- monoclinic Nb₂TiWO₈ (Cm), at p = 9 GPa: r2SCAN meta-GGA (remark: doubtful: the cells may differ in a second way, such as a distortion that only some of them made, so their differences needn't come from the stated change) atomic volume 12.1 Å³/atom
- AlScIn$_{2}$O$_{6}$ (P4/mmm, no. 123): MACE-MPA-0 (machine-learned potential) atomic volume 12.0 Å³/atom
- 2H-silicon: r2SCAN+rVV10 atomic volume 20.1 Å³/atom [observed: Si (Fd-3m): volume = 20.02 Å³/atom (298 K, diffraction)]
- skutterudite Fe$_{4}$CeP$_{12}$: DFT-LDA atomic volume 13.3 Å³/atom